Calculated properties

BEEF-vdW predicts that La2HfRh4Ge3 (P-4m2) has an average volume per atom of 20 Å^3/atom.

CHGNet 0.3.0 (machine-learned potential) predicts that LaScAl2O6 (P4/mmm, No. 123) has an average volume per atom of 10 Å^3/atom.

PET-MAD-S 1.6 (machine-learned potential) gives La4Pb3 (R-3, No. 148) an average volume per atom of 34 Å^3/atom. In experiments on La4Pb3 (I-43d), the volume is 33.81 Å³/atom (diffraction).

MACE-MPA-0 (machine-learned potential) predicts that In3IrO6 (R-3, No. 148) has an average volume per atom of 13 Å^3/atom.